GGA-PBEsol predicts that YScN₂ (space group P4/mmm) has a lattice constant a of 3.315 Å, a lattice constant c of 4.675 Å, a density of 5.233 g/cm³ and a mean distance to the nearest neighbour of 2.337 Å. LAK predicts that SnGe3O8 (space group Immm) has a mean electron mass of 0.25 m_e. TPSS gives MoP (space group P6₃/mmc) (remark: doubtful: it includes the strain energy of another functional's geometry) an energy relative to the WC type structure of 705.0 meV/atom. GGA-PBEsol predicts that ordered WSe₀.₂₅Te₁.₇₅ (space group P3m1) (remark: doubtful) has a mean electron mass of 0.52 m_e. rev-vdW-DF2 predicts that Nb₃ReS₄Se₄ (space group P3m1) ((0001) in-plane biaxial strain of -1%) has a density of states within about 0.4 eV of the Fermi level of 0.676 states/eV per atom. HSE06@PBE predicts that a nanosheet of SnS₂ has a calculated smallest direct gap of 2.721 eV. SevenNet-l3i5 (machine-learned potential) gives hcp Au (space group P63/mmc) (+1% biaxial strain in the (11-20) plane) an energy relative to the unstrained cell of 1.098 meV/atom and a mean in-plane stress, positive in tension of 1.018 GPa. r²SCAN gives TiV₃O₈ (space group P2/m) an energy of formation of -2.82 eV/atom. DFT-LDA gives MnWCoNi (space group Fmmm) a volume of 11.2 Å³/atom. GGA-PBEsol predicts that WO₂ (space group Pa3̄) (lattice parameters set to SnO₂ values) has a bulk modulus of 205 GPa. PET-MAD-S 1.6 (machine-learned potential) predicts that ordered Sn₀.₅Ge₀.₁Si₀.₄ (space group R3m) has an elastic constant C44 of 23.81 GPa, a Poisson's ratio (Hill average) of 0.293, a Vickers hardness (empirical estimate) of 3.988 GPa, a longitudinal speed of sound in a polycrystal of 4.379 km/s, a transverse speed of sound in a polycrystal of 2.369 km/s and an elastic Debye temperature of 260.9 K. SCAN gives InCuO (space group C2/c) (at a pressure of 5 GPa) (remark: doubtful: the average over energy may be far from the value at the Fermi level itself, and can even change the other way) a density of states within about 0.4 eV of the Fermi level of 0.172 states/eV per atom. GGA-PBEsol gives c-BN (at a pressure of 4.5 GPa) a volume of 5.8 Å³/atom. Experiment gives BN (F-43m) at ambient pressure a volume of 5.91 Å³/atom (diffraction). GGA-PBEsol gives TaNbO5 (space group Pmn21) (+2.4% biaxial strain in the (001) plane) a calculated smallest direct gap of 2.894 eV. PET-OMat-S (machine-learned potential) gives NaLiNb2O6 (space group R3) (-3.6% biaxial strain in the (0001) plane) an energy relative to the unstrained cell of 19.06 meV/atom and a mean in-plane stress, positive in tension of -7.562 GPa. GGA-PBE predicts that Ga4PAs3 (space group Pmm2) (on the lattice of Al4PAs3) (remark: without LO-TO splitting) has a top optical phonon of 337 cm-1. GGA-PBE gives HfNbN₂ (space group P3m1) a volume of 14.1 Å³/atom. r2SCAN+rVV10 predicts that Al₃B₅N₈ (space group Pmm2) (at a pressure of 8 GPa) has a calculated smallest direct gap of 3.181 eV. GGA-PBE predicts that In₅Al₂PAs₆ (space group Imm2) has an energy of formation of -0.31 eV/atom. MS2 gives Sc2Se2Te (space group I-4m2) a hole mass (harmonic mean over directions) of 0.991 m_e. GGA-PBEsol predicts that PbSi9 (space group C2) has an energy of formation of 0.28 eV/atom. GGA-PBEsol gives CoNi₃Ge₂Si₂ (space group Pm) ((001) in-plane biaxial strain of +1.2%) a volume of 12.5 Å³/atom. revPBE predicts that NbWAsP₃ (space group Cm) (remark: doubtful: it includes the strain energy of another functional's geometry) has an energy of formation of -0.42 eV/atom. GGA-PBE gives GaAgO₂ (space group P6₃/mmc) (lattice parameters set to ScAgO₂ values) a mean distance to the nearest neighbour of 2.117 Å and a mean distance from the Ga site to its 6 nearest neighbours of 2.108 Å.